CuAlSi<sub>2</sub>P<sub>4</sub> (No. 121) by HSE06+D3 -> average volume per atom 17.9 Å³/atom
Sr<sub>3</sub>Ca<sub>2</sub>ZrIr (No. 129), wavelength: 633, thickness: 10 by r2SCAN, for the best-conducting or the mean polarisation (remark: above a zero of ε1 at 3.13 eV that is too damped to count) -> energy of the first plasmon for the polarisation of highest conductivity or averaged over polarisations 9.73 eV
Li<sub>2</sub>SrGeS<sub>4</sub> (100) (No. 121) by r2SCAN meta-GGA -> γ<sub>surf</sub> 0.50 J/m²
TiW2C3 (P63/mmc), spin-orbit: if heavy by the Boltzmann equation for a metal (r2SCAN, scaled by Ziman's formula, with PBEsol's spin-orbit correction) -> r2SCAN Ziman electron-phonon resistivity at 77 K, SOC-corrected where applicable 2.16 μΩ-cm
Cu5Te4 (P4mm) by r2SCAN meta-GGA -> volumetric mass density 7.10 g cm⁻³, formation energy ΔE<sub>cp</sub> relative to the most competing phases 20 meV/atom, energy of cohesion 3.24 eV atom⁻¹, Fermi-level density of states 0.43 per eV per atom
TaAu2 (Cmcm) by r2SCAN+rVV10 -> elastic shear modulus 72 GPa, elastic modulus (E) 195 GPa
NiPtRhIrO<sub>6</sub> (No. 146) by r2SCAN+U -> heat of formation -0.87 eV atom⁻¹
BaCuScTeSe2 (Cmcm) by r2SCAN+rVV10 -> heat of formation -1.58 eV atom⁻¹
CaHgTi<sub>2</sub>O<sub>6</sub> (No. 26) by r2SCAN meta-GGA -> magnetic moment 0.00 μ_B/atom
CaYCrTcO6 (P21) by r2SCAN+U -> bulk modulus K 196 GPa
La<sub>3</sub>Cu<sub>9</sub>Zn<sub>2</sub> (No. 71) by r2SCAN meta-GGA -> heat of formation -0.17 eV atom⁻¹
CdZn<sub>2</sub>O<sub>3</sub> (No. 9) by r2SCAN meta-GGA -> magnetic moment 0.00 μ_B/atom
L12 MgAg<sub>3</sub> (No. 221) by r2SCAN meta-GGA -> average volume per atom 17.4 Å³/atom [experiment: volume 17.34 Å³/atom (diffraction)]
Rb4LiSn8TeI3Cl16 (P1) by HSEsol -> theoretical electronic band gap E<sub>g</sub> with SOC included 2.71 eV, volumetric mass density 3.60 g cm⁻³, formation energy ΔE<sub>cp</sub> relative to the most competing phases 44 meV/atom
titanium(II) selenide (No. 194) by r2SCAN meta-GGA -> average volume per atom 17.3 Å³/atom [experiment: TiSe (Pnma): volume 17.56 Å³/atom (diffraction)]
LaNiP<sub>2</sub> (No. 62) by r2SCAN meta-GGA -> theoretical band gap 0.00 eV
Zn<sub>2</sub>PtO<sub>3</sub> (No. 115) by r2SCAN meta-GGA -> magnetic moment 0.00 μ_B/atom
TeSe<sub>2</sub> (No. 5) by DD-r2SCANH with spin-orbit coupling -> offset of the lowest direct gap above the band gap computed with DD-r²SCANH 0.04 eV
GaAlGeSiAs2 (P63mc) by r2SCAN+rVV10 -> theoretical minimum direct energy gap 1.44 eV
Ta<sub>9</sub>IrSb<sub>2</sub> (No. 139) by r2SCAN+rVV10 -> magnetic moment 0.00 μ_B/atom
Ca<sub>2</sub>Hf<sub>2</sub>ON<sub>3</sub> (No. 166) by r2SCAN meta-GGA -> volumetric mass density 8.06 g cm⁻³, formation energy ΔE<sub>cp</sub> relative to the most competing phases 116 meV/atom, energy of cohesion 6.35 eV atom⁻¹, Fermi-level density of states 0.17 per eV per atom
reidite (ZrSiO4) (I41/a), (103) surface by r2SCAN meta-GGA -> γ<sub>surf</sub> 1.43 J/m²
AsTeBr (No. 160) by HSE06+D3, of the electrons alone, at long wavelengths -> n<sub>max</sub> − n<sub>min</sub> 1.000, RI 3.433
TlNbI6 (R3), (10-10) surface by r2SCAN+rVV10 -> γ<sub>surf</sub> 0.19 J/m²